DFT results

1. NaLa5H5S4 (R3m): DFT (r2SCAN) magnetization M 0.00 μB/atom
2. orthorhombic Na2P2Pd (Cmcm, #63): r2SCAN+rVV10 mass density 3.41 g/cm3, atomization energy per atom 3.28 eV per atom
3. beta-lithium orthotantalate, start: r²SCAN: GW (G0W0@r2SCAN) calculated Eg 7.20 eV [experiment: smallest direct gap = 4.85 eV (diffuse reflectance)]
4. NaLuO2 (I41/amd): DFT (r2SCAN) mass density 7.52 g/cm3, decomposition energy (negative if stable) 15 meV atom⁻¹, atomization energy per atom 5.82 eV per atom